Calculated properties

PBE gives NiPd6Ca3P4 (C2/m) an average volume per atom of 16.8 Å³ per atom.

MACE-MPA-0 (machine-learned potential) gives InSc5N6 (P-3m1) an average volume per atom of 11.8 Å³ per atom.

r2SCAN+rVV10 gives MgZnO2 (Pmn21) an average volume per atom of 11.7 Å³ per atom.

PET-OMAD-S (machine-learned potential) gives Sc2Ni2Sn (P4/mbm) (+1.5% uniaxial strain along [001]) an average volume per atom of 16.5 Å³ per atom. Experimentally, unstrained Sc2Ni2Sn (P4/mbm) has a volume of 17.00 Å³/atom (diffraction).

PBEsol gives W2TaCN2 (P3m1) (at 2 gigapascals) an average volume per atom of 12.2 Å³ per atom.

PET-OMat-S (machine-learned potential) predicts that AlGa2P2As (P3m1) (at 4 gigapascals) has an average volume per atom of 20.7 Å³ per atom.

LAK predicts that ZrHfN2 (P4/mmm) has an average volume per atom of 12.1 Å³ per atom.

PBE+D3 predicts that H-LaBO3 (P21/m) (-2% uniaxial strain along [001]) has an average volume per atom of 12.7 Å³ per atom. In the lab, unstrained LaBO3 (P21/m) shows a volume of 12.86 Å³/atom (diffraction).

LDA predicts that ZnSiN2 (P-6m2) (at 1.5 gigapascals) has an average volume per atom of 11.2 Å³ per atom.

LDA predicts that LiF (Fm-3m) has an average volume per atom of 7.5 Å³ per atom. Measurements on it find a volume of 8.17 Å³/atom (diffraction).

SevenNet-0+D3(BJ) (machine-learned potential) predicts that SiC2O6 (C222) has an average volume per atom of 10.0 Å³ per atom.

MACE-MPA-0 (machine-learned potential) gives pyrite-type IrO2 an average volume per atom of 10.2 Å³ per atom. In experiments on IrO2 (P42/mnm), the volume is 10.68 Å³/atom (diffraction).

PET-OMat-S (machine-learned potential) gives CuNiIrRu (Pmm2) (ε_[100] = -1%, uniaxial) an average volume per atom of 12.9 Å³ per atom.

MACE-MPA-0 (machine-learned potential) predicts that AlRu3YSi (P6_3/mmc) has an average volume per atom of 16.5 Å³ per atom.

r2SCAN predicts that La2Pd2ZnSn (Pc) has an average volume per atom of 23.9 Å³ per atom.

LDA predicts that Al3Cu3Ru2 (P-6m2) has an average volume per atom of 13.8 Å³ per atom.

GFN1-xTB (tight binding) predicts that W2MoReS8 (P3m1) (remark: doubtful: it relaxed to a cell whose proportions differ from the given one's by over 8%) has an average volume per atom of 17.3 Å³ per atom.

PBEsol predicts that NiPtCoAl (Pmmm) (ε_[001] = -1%, uniaxial) has an average volume per atom of 12.2 Å³ per atom.

MACE-MPA-0 (machine-learned potential) gives HfZr2NbN4 (R3m) an average volume per atom of 11.8 Å³ per atom.

GFN1-xTB (tight binding) predicts that TiS2 (P-3m1) (-2.4% equibiaxial strain in (0001)) (remark: doubtful: it relaxed to a cell whose proportions differ from the given one's by over 8%) has an average volume per atom of 16.7 Å³ per atom. As measured, unstrained TiS2 (P-3m1) has a volume of 19.14 Å³/atom (diffraction).

WC gives Zn3S2Se (P3m1) (P3m1 order with 17% unlike pairs) an average volume per atom of 20.7 Å³ per atom.

SevenNet-0+D3(BJ) (machine-learned potential) gives double perovskite Sr2AlTaO6 (Fm-3m) an average volume per atom of 11.9 Å³ per atom.

r2SCAN+D3(BJ)-ATM predicts that AgLaOTe (P3m1) has an average volume per atom of 25.7 Å³ per atom.

PBEsol predicts that NiPdRu2Si4 (Pm) has an average volume per atom of 13.2 Å³ per atom.

PBEsol+D3(BJ) gives Zn2Cs2Cl3Br3 (P-6m2) (-1.2% equibiaxial strain in (10-10)) an average volume per atom of 26.8 Å³ per atom.

PBEsol predicts that B4Ge (R-3m) has an average volume per atom of 9.5 Å³ per atom.

PBE gives Zr3Sr2BaO9 (P-3m1) an average volume per atom of 14.9 Å³ per atom.

PBE predicts that InScYN3 (I4mm) (+3% equibiaxial strain in (110)) has an average volume per atom of 13.7 Å³ per atom.

GFN1-xTB (tight binding) gives Al5P4As (R3m) an average volume per atom of 21.5 Å³ per atom.

PBE predicts that AlRbSiO4 (P6_3) (ε_[11-20] = +3%, uniaxial) has an average volume per atom of 16.0 Å³ per atom.

PBE+D3(BJ) predicts that WMoS3Te (P3m1) (+3% biaxial strain in the (0001) plane) has an average volume per atom of 19.7 Å³ per atom.

PET-OMat-S (machine-learned potential) gives Zr2Hf4SiGeO16 (P-4m2) an average volume per atom of 12.4 Å³ per atom.